* tetragonal AlCuS2 (P-4m2): GGA-PBEsol mean atomic volume 18.2 Å³ per atom [expt.: AlCuS2 (I-42d): volume 18.57 Å³/atom (diffraction)]
* CaPtGa6 (P4/mmm): GGA-PBEsol mean atomic volume 18.8 Å³ per atom
* monoclinic C10H8As3O6Nb (C2): r2SCAN+D3(BJ) mean atomic volume 13.5 Å³ per atom
* rhombohedral Mn3Co4 (R-3m): SevenNet-l3i5 (machine-learned potential) mean atomic volume 10.5 Å³ per atom
* tetragonal LiZrGe (I4/mmm): GGA-PBEsol mean atomic volume 17.4 Å³ per atom
* Mo2IrAg2Pt3 (Pmm2): PET-OMat-S (machine-learned potential) mean atomic volume 15.7 Å³ per atom
* beta-HgS (F-43m): HSE mean atomic volume 26.0 Å³ per atom [expt.: volume 25.05 Å³/atom (diffraction)]
* Sc4CoCu2Ga (R-3m), -2.4% biaxial strain in the (10-10) plane: r²SCAN mean atomic volume 16.4 Å³ per atom
* orthorhombic GeSiCSn (I2_12_12_1), +2% [010] uniaxial strain: HSE mean atomic volume 17.9 Å³ per atom
* hexagonal FeS (P-6m2): GGA-PBEsol (remark: not the ground state) mean atomic volume 12.7 Å³ per atom [expt.: FeS (P-62c): volume 15.10 Å³/atom (diffraction)]
* CuFeBr2I2 (P1): r²SCAN mean atomic volume 33.7 Å³ per atom
* tetragonal Sr4Sb2S (I4/mmm): HSEsol mean atomic volume 35.9 Å³ per atom
* rhombohedral TaLaBa2O6 (R-3), -1% biaxial strain parallel to (11-20): GGA-PBEsol mean atomic volume 15.7 Å³ per atom
* tetragonal AuPd2Pt (P4/mmm): HSE12s+SOC mean atomic volume 15.5 Å³ per atom
* rhombohedral Pd3Co4 (R-3m): r²SCAN mean atomic volume 12.8 Å³ per atom
* orthorhombic ZnNi2Y (Pmma): r²SCAN mean atomic volume 15.9 Å³ per atom